Simulation summary

linear response in PBEsol run on Li2PdIn [F-43m] finished: electron-phonon coupling λ = 0.37
r2SCAN+rVV10 run on NbReO6 [I4] finished: computed least direct gap = 1.26 eV
r2SCAN meta-GGA run on La3Ni2Ge3 [R-3m] finished: density = 6.65 g/cm³, cohesive energy = 4.82 eV/atom, states at Fermi level = 1.048 per eV per atom
r2SCAN meta-GGA run on Y3GaO6 [Cmc2_1] finished: electronic permittivity by r2SCAN = 3.84
r2SCAN meta-GGA run on CH6B6As [P-3m1], window: 700 1400 finished: strongest Raman line between 700 and 1400 cm⁻¹ = 858 cm⁻¹, scattering efficiency of the strongest Raman line between 700 and 1400 cm⁻¹ = 50.4 10⁻⁹ per cm and steradian, scattering efficiency of all the Raman lines between 700 and 1400 cm⁻¹, longitudinal ones aside = 158.0 10⁻⁹ per cm and steradian, share of the strongest Raman line between 700 and 1400 cm⁻¹ in the spectrum's area = 7 %, highest vibration at Γ, without the longitudinal shift = 3181 cm⁻¹
HSE06 hybrid DFT run on LiZn4N3 [P3m1] finished: computed least direct gap = 0.65 eV
r2SCAN meta-GGA run on SrBe3O4 [P-62c] finished: net magnetic moment = 0.0 μB/atom
r2SCAN+rVV10 run on Heusler Pd2HfGa finished: density = 11.97 g/cm³, energy above competing phases = 35 meV/atom, cohesive energy = 5.42 eV/atom, states at Fermi level = 0.53 per eV per atom
r2SCAN meta-GGA run on RbSr3SbO6 [R-3c] finished: net magnetic moment = 0.0 μB/atom
HSE06+D3 run on Tl2S [P-3m1] finished: density = 8.43 g/cm³, energy above competing phases = 18 meV/atom; vs observed: Tl2S (R-3): density 8.39 g/cm³ (298 K)
a sum over the Fermi surface (r2SCAN on LDA's structure, without spin-orbit coupling) run on YNiAl4 [Cmcm] finished: mean plasma frequency = 4.46 eV, lowest plasma frequency of any direction = 3.00 eV, highest plasma frequency of any direction = 5.18 eV, root-mean-square Fermi velocity = 6.17 10⁵ m/s, resistivity times mean free path = 16.3 10⁻¹⁶ Ω m², resistivity times mean free path, along the best axis = 12.2 10⁻¹⁶ Ω m²
r2SCAN+rVV10 run on BiB3S6 [Cc] finished: volume = 28 Å³/atom
r2SCAN, of the electrons alone, at long wavelengths run on K3V(O2)4 [I-42m] finished: birefringence = 0.029, refractive index = 1.689
r2SCAN, for the best-conducting or the mean polarisation run on BaAg2As2 [I4/mmm] (remark: above a zero of ε1 at 0.42 eV that is too damped to count) finished: energy of the lowest plasmon for the best-conducting or the mean polarisation = 11.85 eV
HSE06 hybrid DFT run on Lu2Si2O7 [C2/m] finished: computed least direct gap = 6.54 eV; vs observed: optical gap 7.15 eV (10 K, exciton peak in synchrotron VUV luminescence excitation)
r2SCAN meta-GGA run on ZrPd2 [I4/mmm] finished: computed band gap = 0.0 eV
HSE06 hybrid DFT run on TlTaBr5Cl3 [P-1] finished: computed least direct gap = 2.65 eV, computed band gap with spin-orbit coupling = 2.57 eV
r2SCAN, initial state alone run on LaPd2B2C [I4/mmm], element: Pd finished: mean initial-state estimate of the Pd 3d5/2 binding energy = 336.40 eV, range of the initial-state estimates of Pd 3d5/2 over the sites = 0.00 eV
r2SCAN meta-GGA run on ordered MnRh2Sn0.5Ge0.5 [R-3m] finished: net magnetic moment = 1.3 μB/atom
r2SCAN+rVV10 run on TlFe3Te3 [P2_1/m] finished: largest atomic moment = 3.01 μB, magnetisation = 0.00 T, size of the spin polarisation at Fermi level = 0.0 %, lead of parallel spins over the best other order = -5 meV per magnetic atom
r2SCAN meta-GGA run on ScCoP [Pnma], spin polarization neglected finished: volume = 14 Å³/atom
r2SCAN+rVV10 run on Cs3Mg2Cl7 [I4/mmm] finished: volume = 29 Å³/atom; vs observed: volume 27.95 Å³/atom (diffraction)
r2SCAN meta-GGA run on Lu4Nb2O11 [P2] finished: net magnetic moment = 0.0 μB/atom
r2SCAN meta-GGA run on Sc2Se3 [P3m1] finished: net magnetic moment = 0.0 μB/atom